1. TaNbO5 (P2/m): PBE0@PBE theoretical Eg^dir 5.265 eV
2. CaPbSn2O6 (P4/mmm): PBEsol V/N 13.3 Å^3/atom
3. MoNbSe4 (P-6m2): PBE+D3(BJ) a 3.349 Å, lattice constant c 12.59 Å, crystal density 6.850 g/cm3, mean NN distance 2.561 Å, shortest Se nearest-neighbour distance 2.541 Å, longest Se–neighbour distance in the first coordination sphere 2.580 Å
4. Cd2GaTaAs4 (Pmm2): PBEsol a 4.083 Å, lattice constant b 8.308 Å, lattice constant c 6.022 Å, crystal density 6.302 g/cm3, mean NN distance 2.483 Å
5. Ba2PNbO6 (P4/mmm): MACE-MPA-0 (machine-learned potential) (remark: doubtful: it relaxed to a cell whose proportions differ from the given one's by over 8%) V/N 14.8 Å^3/atom
6. La2FeAlO6 (P4/mmm): PET-OMat-S (machine-learned potential) compression modulus 128 GPa
7. magnesium titanium trioxide (MgTiO3) (P4mm): SCAN theoretical band gap Eg 3.38 eV; vs experiment: MgTiO3 (geikielite, R-3): band gap = 3.7 eV
8. D022 titanium trialuminide, (001) in-plane biaxial strain of +3%: PBEsol V/N 16.3 Å^3/atom
9. YZnGaO4 (R3m), (10-10) in-plane biaxial strain of +0.8%: PBE V/N 12.9 Å^3/atom
10. ScCo4Al8 (I4/mmm), (110) in-plane biaxial strain of +0.8%: PBEsol ε⊥ (normal to the (110) plane) -0.468 %
11. iron distannide (FeSn2) (Fmmm), +2% [001] uniaxial strain: PBE theoretical band gap Eg 0.00 eV
12. tetragonal SRO327, -2.25% strain along [110], no Poisson relaxation: PBE mean NN distance 2.120 Å, shortest Sr nearest-neighbour distance 2.440 Å, longest Sr–neighbour distance in the first coordination sphere 2.818 Å
13. TaTiS2Se2 (C2/m), (100) in-plane biaxial strain of +1.5%: PBE+D3(BJ) a 13.09 Å, lattice constant b 3.451 Å, lattice constant c 5.984 Å, crystal density 6.192 g/cm3, mean NN distance 2.488 Å, shortest Ta nearest-neighbour distance 2.472 Å
14. Mg3WO6 (R-3): PET-MAD-S 1.6+D3(BJ) (machine-learned potential) compression modulus 146 GPa
15. GeSiN2O (Cm), +1.2% [001] uniaxial strain: PET-OMAD-S (machine-learned potential) strain energy Es 1.452 meV atom⁻¹, uniaxial stress (tension positive) 3.083 GPa
16. Sr2HfSiO6 (Fm-3m): PBEsol me* 0.68 m0
17. NdNiO3 (Pm-3m): PET-OMat-S (machine-learned potential) (remark: not the ground state) V/N 11.2 Å^3/atom; vs experiment: NdNiO3 (Pnma): volume = 11.02 Å³/atom (diffraction)
18. Y3Ni13B2 (P6/mmm), at 3 gigapascals: PET-OMat-S (machine-learned potential) V/N 12.5 Å^3/atom
19. YSc3AlN5 (Imm2): r2SCAN longest Y–neighbour distance in the first coordination sphere 2.381 Å
20. Pb2LaNbO6 (Pmm2): r2SCAN (remark: doubtful) hole effective mass mh* harmonically averaged over directions 0.930 m0
21. HfMo2N3 (C2/m), +0.8% [010] uniaxial strain: PBE V/N 10.7 Å^3/atom
22. CdZnS2 (P3m1), P3m1 ordered phase, 12% dissimilar pairs: Stillinger-Weber (force field) V/N 22.1 Å^3/atom
23. goethite (HFeO2) (Pnma), spins ferromagnetic: PBEsol highest spin magnetic moment among all atomic sites 3.443 μ_B; vs experiment: HFeO2 (goethite, Pnma): ordered moment = 3.8 μB (for Fe)
24. K2WAgCl6 (Fm-3m): PET-MAD-S 1.6 (machine-learned potential) minimum optical phonon frequency ω_min at the Γ point (imaginary modes negative) -62.66 1/cm
25. NiPt2 (Fm-3m): EAM (force field) (remark: without LO-TO splitting) top zone-centre optical mode 241 1/cm
26. LaYRu6Si4 (Pmmm), (010) in-plane biaxial strain of -2%: PBEsol V/N 15.7 Å^3/atom
27. IrNiGeSi (Pmn21): PET-OMat-S (machine-learned potential) V/N 14.3 Å^3/atom
28. ErZn5 (P6/mmm), -0.5% [0001] uniaxial strain: PBE (remark: doubtful: the cells may be in different spin or electronic states, so their differences needn't come from the stated change) V/N 17.4 Å^3/atom; vs experiment: unstrained ErZn5 (P6/mmm): volume = 17.54 Å³/atom (diffraction)
29. NbTi2VSi4 (Pmmm): PBEsol DOS near EF (about ±0.2 eV) 0.606 states/eV per atom
30. diantimony tritelluride (Sb2Te3) (R-3m), (0001) in-plane biaxial strain of +1.5%: LDA strain energy Es 3.236 meV atom⁻¹, mean in-plane stress (negative in compression) 1.075 GPa
31. GeSi2C3 (P63mc), lattice parameters set to TiSi2C3 values: HSE06 theoretical band gap Eg 2.74 eV
32. PtRu2GaAl2 (Cmmm): PET-OMat-S (machine-learned potential) compression modulus 193 GPa